First-principles data

According to hybrid DFT (HSE06), rhombohedral lanthanum fluoride [R3̄c] has a calculated least direct gap of 8.83 eV. When LaF3 (P-3c1) is measured, the band gap is 10.0 eV (approximate value).
According to DD-r²SCANH with spin-orbit coupling, orthorhombic BaAuSeF [Cmme] has an excess of the least direct gap over the band gap by DD-r2SCANH of 0.02 eV.
At the r²SCAN+rVV10 level, orthorhombic RbNaCu₂O₄ [Cmmm] shows a net magnetic moment of 0.00 μB/atom.
According to DFT-PBE, tetragonal Sc₂RhAuSb₂ [I4̄2d] has a net magnetic moment of 0.00 μB/atom.
At the r²SCAN+U level, orthorhombic iron(II) iodide [Pnnm] shows a largest atomic moment of 3.64 μB, a magnetisation of 0.00 T and a lead of parallel spins over the best other order of -32 meV per magnetic atom. In the lab, FeI2 (P-3m1) shows an ordered moment of 3.7 μB (for Fe).
At the the Hubbard-I limit (on PBEsol, with multiplets scaled to measurement) level, tetragonal Sm₂Y₂BiSb [I4mm] shows a height of the empty 4f level above the Fermi level of 0.39 eV and a valence of the lanthanide in the Hubbard-I limit of 3.
At the DFT (r2SCAN) level, tetragonal La₂Ge₂Bi [P4/mbm] shows a formation energy of -0.88 eV/atom.
At the hybrid DFT (HSE06) level, rhombohedral Li₂Ni₃RuO₈ [R3̄] shows a band gap by HSE06 of 1.87 eV.
According to DFT (r2SCAN), tetragonal CsAgHgS₂ [I4̄m2] has a net magnetic moment of 0.00 μB/atom.
At the DFT (r2SCAN) level, perovskite YRuO₃ shows a largest altermagnetic splitting of 0.12 eV, a mean altermagnetic splitting of 0.016 eV and a lead of the best altermagnetic order over the best other of 6.6 meV per magnetic atom.
At the r²SCAN fit to orders level, rhombohedral Sr₃Ir₂O₉ [R3̄m] (transition: Néel) shows a Curie-Weiss temperature by the fit to orders of -834 K.
At the DFT (r2SCAN) level, rhombohedral MnScO₃ [R3] shows a density of 4.54 g/cm³ and a cohesive energy of 6.07 eV/atom. As measured, MnScO3 (P63cm) has a density of 4350 kg/m³.
According to DFT (r2SCAN), tetragonal Lu₂AsO₂ [I4/mmm] (spin-unpolarized) has a volume of 17.0 Å³/atom.
According to r²SCAN+rVV10, monoclinic LiUI₆ [C2] has a volume of 39.6 Å³/atom.
At the the learned potential PET-MAD level, triclinic BeIn₂I₆ [P1] shows a height above the crystal of the lowest other structure found, in a learned potential at its own relaxed structures of 19 meV per atom.
At the hybrid DFT (HSE06) level, tetragonal ScGaTa₂O₈ [P4̄m2] shows a volume of 12.6 Å³/atom.
At the DFT-PBE level, HfTi2Mo2 [R-3m] shows a density of 8.91 g/cm³, an energy above competing phases of 8 meV/atom, a cohesive energy of 6.01 eV/atom and a states at Fermi level of 1.26 per eV per atom.
At the DFT (r2SCAN) level, trigonal Co₂Ga₂Ge [P3̄m1] shows a calculated band gap of 0.00 eV.
According to DFT (r2SCAN), Hf5Pt3C [P63/mcm] has a net magnetic moment of 0.00 μB/atom.
At the DFT (r2SCAN) level, trigonal PrMg₃Bi₄ [P3̄m1] shows a density of 7.11 g/cm³, an energy above competing phases of 57 meV/atom and a states at Fermi level of 0.23 per eV per atom.
According to DFT (r2SCAN), hexagonal Co₂ZrGe [P6₃/mmc] has a volume of 14.5 Å³/atom.
At the r²SCAN+rVV10 level, monoclinic Rb₂Tl₂Al₃F₁₃ [P2₁/m] shows a shear modulus of 18.7 GPa and a Young's modulus of 46.6 GPa.
At the r²SCAN+rVV10 fit to orders, mean field level, tetragonal Li₃FeSe₂I₂ [P4̄m2] (transition: Néel) shows a mean-field Néel temperature by the fit to orders of 1400 K.
According to DFT-PBE, HoAs [Fm-3m] has a formation energy of -1.53 eV/atom. Experiment gives it a formation enthalpy of -72 kcal/mol (298 K).
According to DFT (r2SCAN), tetragonal Na₂CdSiO₄ [I4̄2m] has a formation energy of -2.19 eV/atom.
At the DFT-PBE level, Gd3ScO6 [R-3] shows a calculated band gap of 3.48 eV.
At the HSEsol level, orthorhombic K₂LiAlP₂ [Ibam] shows a formation energy of -0.73 eV/atom.
At the PBE0 level, trigonal ThSbSe₂ [P3̄m1] shows a band gap by PBE0 of 1.71 eV.
According to LDA against the same mixture, orthorhombic Ca₂SiB₇ [Pmc2₁] (compare: mixture) has an energy in LDA above the mixture of its competing phases of -1 meV per atom.
According to DFT-PBEsol, tetragonal Ti₂NbRu [P4/mmm] has a net magnetic moment of 0.00 μB/atom.
At the hybrid DFT (HSE06) level, orthorhombic BaCaSn [Pnma] shows a net magnetic moment of 0.00 μB/atom.
According to DFT (r2SCAN), GdPtCu3Be [R3m] has a volume of 13.9 Å³/atom.